First-principles data

In experiments on RbSb (P212121), the volume is 42.17 Å³/atom (diffraction). r2SCAN0 gives RbSb (P2_12_12_1, orthorhombic) an atomic volume of 43 A^3/atom.
vdW-DF2 gives FeB-type PtY an atomic volume of 24 A^3/atom.
In experiments on NaSi3BO8 (P-1), the volume is 11.33 Å³/atom (diffraction). BLYP predicts that NaSi3BO8 (P-1) has an atomic volume of 12 A^3/atom.
Experimentally, AgAuTe4 (P2/c) has a volume of 27.81 Å³/atom (diffraction). AM05 predicts that AgAuTe4 (P2/c, monoclinic) has an atomic volume of 27 A^3/atom.
In the lab, Cs2CuCl4 (Pnma) shows a volume of 32.88 Å³/atom (diffraction). revPBE+D3 gives Cs2CuCl4 (Pnma) an atomic volume of 34 A^3/atom.
When FeGa3 (P42/mnm) is measured, the volume is 16.12 Å³/atom (diffraction). B3LYP predicts that iron trigallide (P4_2/mnm, tetragonal) has an atomic volume of 16 A^3/atom.
In the lab, BaSe (Fm-3m) shows a volume of 35.94 Å³/atom (diffraction). vdW-DF3-opt2 predicts that NaCl-type barium selenide has an atomic volume of 36 A^3/atom.
Experimentally, Bi2CaMg2 (P-3m1) has a volume of 29.57 Å³/atom (173 K, diffraction). HSE06 predicts that Bi2CaMg2 (P-3m1, trigonal) has an atomic volume of 30 A^3/atom.
vdW-DF3-opt2 predicts that orthorhombic tungsten ditelluride has an atomic volume of 26 A^3/atom.
Experimentally, NaB3O5 (P21/c) has a volume of 11.12 Å³/atom (diffraction). optB86b-vdW gives sodium triborate (P2_1/c, monoclinic) an atomic volume of 11 A^3/atom.
Experimentally, TlSbS2 (P-1) has a volume of 26.66 Å³/atom (diffraction). PBEsol predicts that triclinic thallium antimony sulfide has an atomic volume of 26 A^3/atom.
PBEsol predicts that inyoite (CaB3O3(OH)5·4H2O) has an atomic volume of 8 A^3/atom.
revPBE+D3 gives K6P5S20Yb3 (C2/c, monoclinic) (remark: it relaxed far from the starting structure) an atomic volume of 27 A^3/atom.
Experiment gives AuITe (P21/c) a volume of 32.36 Å³/atom (diffraction). optB88-vdW gives AuITe (P2_1/c, monoclinic) an atomic volume of 34 A^3/atom.
r2SCANh predicts that erbium chloride (C2/m, monoclinic) has an atomic volume of 31 A^3/atom.
In the lab, Al20LaV2 (Fd-3m) shows a volume of 16.99 Å³/atom (diffraction). PBEsol gives Al20LaV2 (Fd-3m, cubic) an atomic volume of 17 A^3/atom.
In experiments on Mn4Nb2O9 (P-3c1), the volume is 10.96 Å³/atom (diffraction). r2SCAN predicts that Mn4Nb2O9 (P-3c1, trigonal) has an atomic volume of 12 A^3/atom.
In the lab, I3KO13V2 (Ima2) shows a volume of 15.30 Å³/atom (293 K, diffraction). rev-vdW-DF2 predicts that I3KO13V2 (Ima2, orthorhombic) has an atomic volume of 15 A^3/atom.
HSE06 predicts that 1T-zirconium disulfide (P-3m1, trigonal) has an atomic volume of 26 A^3/atom.
When NbBr5 (P-1) is measured, the volume is 30.28 Å³/atom (215 K, diffraction). MS2 predicts that niobium pentabromide (P-1, triclinic) has an atomic volume of 35 A^3/atom.
Measurements on TmZn (Pm-3m) find a volume of 21.70 Å³/atom (diffraction). PBE predicts that TmZn (Pm-3m, cubic) has an atomic volume of 22 A^3/atom.
LAK gives hexagonal GePd2 (P-62m, hexagonal) an atomic volume of 16 A^3/atom.
optB86b-vdW predicts that Ge3NiY (Cmmm, orthorhombic) has an atomic volume of 18 A^3/atom.
MS2 predicts that 1T-chromium ditelluride has an atomic volume of 25 A^3/atom.